Computed values

Calculations on γ-GaSe (space group R3m) with r2SCAN yield a net magnetic moment of 0.0 μB/atom.
With isotropic Eliashberg theory in PBEsol, we obtain for Re₂BeAl (space group P4mm) a superconducting temperature by isotropic Eliashberg theory of 0.1 K.
Calculations on NaSbS2 (space group R-3m) with r2SCAN yield a volume of 23 Å³/atom. When NaSbS2 (P-1) is measured, the volume is 23.95 Å³/atom (diffraction).
Calculations on BaPb₃S₄ (space group R3m) with r2SCAN+rVV10 yield a volume of 28 Å³/atom.
Calculations on Pt₂InSe₃ (space group P3̄m1) with r2SCAN+rVV10 yield a width of the hyperbolic range of photon energy of 0.00 eV, a chroma C* of 1, a lightness L* of 73, a redness a* of 0.00, a yellowness b* of -1 and a least plasma energy over polarisations of 2.47 eV.
Calculations on ScPdSn (space group P-62c) with PBEsol, at 300 K with vibrations yield a volume at 300 K with vibrations by PBEsol of 19.17 Å³ per atom.
With DD-r2SCANH with spin-orbit coupling, we obtain for BiAsO₃ (space group P2₁/m) a computed band gap of 3.3 eV.
With r2SCAN, we obtain for BiAuO₃ (space group Pnma) a volume of 16 Å³/atom.
With PBEsol, from the optical spectrum, we obtain for SrPd₂Al₂ (space group I4/mmm) (wavelength: 633, thickness: 10) a plasma energy of the free electrons of 5.84 eV.
Calculations on YNi₂Bi₂ (space group P3̄m1) with r2SCAN yield a density of 9.44 g/cm³, an energy above competing phases of 204 meV/atom, a cohesive energy of 3.84 eV/atom and a states at Fermi level of 0.55 per eV per atom.
Calculations on NaLiWO₄ (space group Cmcm) with r2SCAN yield a net magnetic moment of 0.0 μB/atom.
With r2SCAN+rVV10, we obtain for Na₃BP₂ (space group P2₁/c) a net magnetic moment of 0.0 μB/atom.
Calculations on LiTaWO₆ (space group P4̄2₁m) with r2SCAN yield a volume of 11 Å³/atom.
Calculations on ThAu₂Ga₂ (space group I4/mmm) with PBEsol yield a density of 12.70 g/cm³ and a states at Fermi level of 0.47 per eV per atom.
With r2SCAN, we obtain for Li₅AuN₂ (space group C2/m) a net magnetic moment of 0.0 μB/atom.
With r2SCAN, we obtain for Zn₂B₂O₅ (space group P1̄) a mean electron effective mass of 0.44 m_e.
Calculations on SrGa₂Sn₄ (space group Cm) with HSE06 yield a net magnetic moment of 0.0 μB/atom.
With r2SCAN, we obtain for defect chalcopyrite ZnAl₂Se₄ a formation energy of -1.0 eV/atom.
With PBEsol, we obtain for PdCu₄Al₂ (space group R3̄m) a density of 7.82 g/cm³ and a states at Fermi level of 0.31 per eV per atom.
With r2SCAN+rVV10, we obtain for Ba₃SbCl₃ (space group Pm3̄m) a volume of 41 Å³/atom.
With a calculation of effective masses (r2SCAN on HSE06's structure, without spin-orbit coupling), we obtain for Pb₂HfTiO₆ (space group I4mm) a mean hole mass in r2SCAN of 0.58 mₑ, a density-of-states mass of the electrons of 2.38 mₑ, an electron mass in the lightest direction of 0.73 mₑ, an electron mass in the heaviest direction of 38.71 mₑ, an electrons' distance to the next band at their edge of 0.70 eV and a density-of-states mass of the holes of 1.01 mₑ.
Calculations on Na₅As₂H (space group Cmc2₁) with r2SCAN yield a density of 2.35 g/cm³, an energy above competing phases of 16 meV/atom and a cohesive energy of 2.16 eV/atom.
With r2SCAN, we obtain for RbClO4 (space group Pnma) a formation energy of -0.7 eV/atom. As measured, it has a formation enthalpy of -437 kJ/mol (at 298 K).
Calculations on NiSi6 (space group P-3m1) with r2SCAN yield a density of 3.24 g/cm³, an energy above competing phases of 114 meV/atom, a cohesive energy of 4.70 eV/atom and a states at Fermi level of 0.26 per eV per atom.
With r2SCAN, we obtain for Sr₂HgF₆ (space group Immm) a density of 5.82 g/cm³, an energy above competing phases of 7 meV/atom and a cohesive energy of 4.39 eV/atom.
Calculations on MgSnO₃ (space group Pna2₁) with r2SCAN yield a density of 5.86 g/cm³ and a cohesive energy of 4.97 eV/atom.
Calculations on N2BrCl (space group R3m) with r2SCAN+D4 yield a density of 2.04 g/cm³ and an energy above competing phases of 54 meV/atom.
With phonons alone in r2SCAN, at 300 K, we obtain for ScRu6P4 (space group P-6m2) a mean free path of electrons at 300 K in r2SCAN of 4.8 nm.
Calculations on Na₂Ti₂Si₂O₉ (space group Pbcn) with HSE06 yield an electronic permittivity of 3.48, a lowest optical vibration at Γ of 72 cm⁻¹ and a highest vibration at Γ, with the longitudinal shift of 1147 cm⁻¹.
With r2SCAN, we obtain for Al₃AsSeS₂ (space group Pm) a formation energy of -1.0 eV/atom.
With r2SCAN, we obtain for Rb₂(N₃)Br (space group R3̄m) a highest vibration at Γ, without the longitudinal shift of 2144 cm⁻¹, a scattering efficiency of the strongest Raman line between 120 and 400 cm⁻¹ of 0.0 10⁻⁹ per cm and steradian and a scattering efficiency of all the Raman lines between 120 and 400 cm⁻¹, longitudinal ones aside of 0.0 10⁻⁹ per cm and steradian.
Calculations on LiCaAs (space group Pnma) with r2SCAN yield a hole mass in the heaviest direction of 0.84 mₑ, a holes' distance to the next band at their edge of 0.08 eV, an electrons' least distance to the next band, among the states near their edge of 0.00 eV, a holes' least distance to the next band, among the states near their edge of 0.02 eV, a distance from the electrons' edge to the other spin's of 0.00 eV and a distance from the holes' edge to the other spin's of 0.00 eV.